Simulation summary

HISS run on YNi₂Al₃ (P6/mmm), gallium replacing aluminum (Ga_Al) (site 1 of 2), 1 out of 18 finished: density of states within about 0.4 eV of the Fermi level = 0.329 states/eV per atom
DFT (PBEsol) run on HfGe3O8 (P2/m), Si substituting for Ge (site 2 of 2), 1 in 12 (remark: doubtful: two programs disagree under PBEsol) finished: substitution energy = -2.67 eV
hybrid DFT (HSE06) run on Ir2Co (I4/mmm), (110) surface, 9.4 Å film finished: magnetic moment = 0.98 μB per atom
HISS run on GaSF (P3m1) finished: calculated band gap = 5.18 eV
hybrid DFT (HSE06) run on CaAuZn3 (C2/c), neutral Au vacancy, 30-atom cell finished: density of states within about 0.4 eV of the Fermi level = 0.387 states/eV per atom
DFT (PBEsol) run on Zr₂TiCu, thin (110)-oriented layer, thickness ~11 Å, Ag replacing the outermost Cu atoms finished: mean distance to the nearest neighbour = 2.813 Å, height between the outermost atoms = 8.816 Å, distance from a replaced site to the nearest atom of the rest of the film = 2.847 Å
DFT (r2SCAN) run on Ba2YbNbO6 (Fm-3m) finished: lattice constant a = 8.379 Å; vs measured: a = 8.384 Å (powder X-ray diffraction)
DFT (r2SCAN) run on Cd5SSe4 (I-4m2), (100) surface, 8.5 Å film finished: ionization energy = 6.02 eV
r2SCAN+rVV10 run on BaLa₂Co (P3̄m1), (112̄0)-oriented surface, 10.1 Å thick finished: surface energy = 0.81 J/m²
DFT (r2SCAN) run on Ga₆AlSb₇ (Imm2), germanium replacing gallium (Ge_Ga) (site 2 of 3), 1 out of 12 finished: lattice constant a = 4.365 Å, lattice constant b = 30.49 Å, lattice constant c = 6.153 Å, mean distance from the doped site to its 4 nearest neighbours = 2.713 Å, change in volume per atom = 1.158 %
r2SCAN+D3(BJ)-ATM run on Cd₃ZnSe₂Te₂ (Pm) finished: calculated widest gap near the Fermi level = 0.966 eV, calculated gap between filled and empty levels = 0.966 eV
HLE17 run on Fr2NiHF3 (Fmm2) finished: calculated band gap = 1.70 eV
hybrid DFT (HSE06) run on Pt₅P₂ (C2/c), nickel replacing platinum (Ni_Pt) (site 3 of 3), 10% Ni doping finished: density of states within about 0.4 eV of the Fermi level = 0.305 states/eV per atom
r2SCAN+rVV10 run on NbCo₄Cu (F4̄3m), neutral cobalt-on-niobium antisite defect (Co_Nb), vs. pure elements, 24 atoms/cell finished: formation energy = 1.40 eV
hybrid DFT (HSE06) run on LiNi2Si (Fm-3m), Ge substituting for Si, 1 in 8 finished: density of states within about 0.4 eV of the Fermi level = 0.430 states/eV per atom
DFT (r2SCAN) run on AuTe₂Cl (Cm), (010)-oriented surface, 8.0 Å thick finished: surface energy = 0.25 J/m²
OFR2 run on NbMoC₂ (P6̄2m) finished: density of states within about 0.4 eV of the Fermi level = 0.579 states/eV per atom, energy of mixing from MoC and NbC in the P-6m2 structure = 8.134 meV/atom
DFT (PBEsol) run on Y₄CTe₂ (C2/m) finished: calculated band gap = 0.00 eV
DFT (r2SCAN) run on Zr₃TaAl₂C₂ (Cm) finished: mean distance from Ta to its 3 nearest neighbours = 2.180 Å, mean distance from Zr to its 3 nearest neighbours = 2.296 Å
r2SCAN0 run on Ga₂Al₄As₅Sb (R3) finished: calculated widest gap near the Fermi level = 2.373 eV, calculated gap between filled and empty levels = 2.373 eV
MACE-MPA-0 (machine-learned potential) run on monoclinic double perovskite Sr₂InNbO₆, zirconium replacing niobium (Zr_Nb), 1 out of 4 finished: substitution energy = -0.37 eV
PBEsol+DMFT run on TaRhCoZn (F4̄3m), neutral tantalum-on-cobalt antisite defect (Ta_Co), 32 atoms per supercell finished: largest lasting moment of a d shell in the paramagnet = 0.480 μB, largest instantaneous moment of a d shell = 1.466 μB
DFT (r2SCAN) run on Ti₁₀Sn₇ (P3̄1m), (112̄0)-oriented surface, 8.1 Å thick finished: work function = 4.10 eV
DFT (r2SCAN) run on Fe₁₁Si (Cmmm) (remark: doubtful) finished: shear modulus (Hill average) = 61.68 GPa, Young's modulus (Hill average) = 165.3 GPa, Poisson's ratio (Hill average) = 0.340, longitudinal speed of sound in a polycrystal = 5.756 km/s, transverse speed of sound in a polycrystal = 2.832 km/s, elastic Debye temperature = 418.7 K
r2SCAN+D3(BJ) run on ScZn₃InO₆ (R3m), gold replacing zinc (Au_Zn) (site 3 of 3), 1 out of 9 finished: substitution energy = 4.68 eV
DFT (r2SCAN) run on Pd₂Al, thin (001)-oriented layer, thickness ≈ 15 Å finished: work function = 4.72 eV
hybrid DFT (HSE06) run on MgPdAu₆ (Fmmm), (110)-oriented surface, 11.7 Å thick finished: density of states within about 0.2 eV of the Fermi level = 0.266 states/eV per atom
WC run on ZnGeTe (P3m1) finished: density of states within about 0.4 eV of the Fermi level = 0.380 states/eV per atom
rMS-RPBEl run on CaIrPtSi2 (P4/nmm), neutral Ca vacancy, 30-atom cell, from the pure elements (remark: doubtful: it includes the strain energy of another functional's geometry) finished: formation energy = 3.53 eV
DD-RSH-CAM run on BaSi₂TeO₈ (C2/m), bismuth replacing silicon (Bi_Si), 1 out of 6 finished: calculated widest gap near the Fermi level = 5.275 eV, calculated gap between filled and empty levels = 5.275 eV, net spin moment of the cell = 1 μB, largest spin moment on one atom = 0.710 μB
HISS run on Cs₂PbSbH (P2₁/m), (010)-oriented surface, 13.9 Å thick finished: electron affinity = 2.64 eV
DFT (r2SCAN) run on In₂Au₄BiSb (Amm2) finished: lattice constant a = 16.79 Å, lattice constant b = 3.966 Å, lattice constant c = 10.78 Å, density = 12.48 g/cm³, mean distance to the nearest neighbour = 2.835 Å, mean distance from Au to its 9 nearest neighbours = 2.989 Å